Computed values

- PtP2 (R-3m, rhombohedral): r2SCAN+rVV10 magnetization M 0.00 μB per atom
- VCoPd (I4mm): DFT (r2SCAN) mass density 9.11 g/cm³, energy relative to the most stable decomposition products 115 meV/atom, cohesion energy 4.59 eV per atom, D(E_F) 0.59 per eV per atom
- AlN (P63/mmc, hexagonal): DFT (r2SCAN) theoretical minimum direct band gap 5.91 eV [experimental value: AlN (F-43m): smallest direct gap 5.93 eV (film, spectroscopic ellipsometry)]
- HfSnWSe6 (P-1, triclinic): r2SCAN+rVV10 mass density 7.19 g/cm³, energy relative to the most stable decomposition products 79 meV/atom, cohesion energy 4.65 eV per atom